First-principles data

[HSE06] rock-salt muriate of potash (space group Fm-3m, no. 225): calculated E_gap = 6.50 eV; vs expt.: band gap = 8.7 eV (single crystal, direct)
[r²SCAN] Sc3MnC4 (space group Immm, no. 71): density ρ = 4.33 g/cm³, ΔE vs. competing phases = -32 meV per atom, E_coh = 6.27 eV per atom, DOS at the Fermi level = 0.25 per eV per atom
[r2SCAN0] Sr26PbO27 (space group Fm-3m, no. 225): frequency of the lowest-lying optic mode at the zone centre = 38 cm-1, highest Γ-point phonon frequency without LO–TO splitting = 461 cm-1
[r2SCAN+rVV10, without spin-orbit coupling, over all directions] monoclinic samarium orthoniobate: CBM effective mass = 1.48 m_e
[r²SCAN] Y36Mo5TeO72 (space group P-1, no. 2): density ρ = 5.36 g/cm³, ΔE vs. competing phases = 0 meV per atom, E_coh = 6.90 eV per atom
[r²SCAN] RhAs2 (rhodium diarsenide) (space group P21/c, no. 14): average volume per atom = 17.5 Å³ per atom
[QSGW with the vertex] In2AsP (space group P-4m2, no. 115): fundamental gap from vertex-corrected quasiparticle self-consistent GW = 0.91 eV, vertex-corrected QSGW direct band gap = 0.91 eV
[HSE06] Cu2CdSiS4 (space group Pmn21, no. 31): average volume per atom = 19.5 Å³ per atom; vs expt.: volume = 19.24 Å³/atom (diffraction)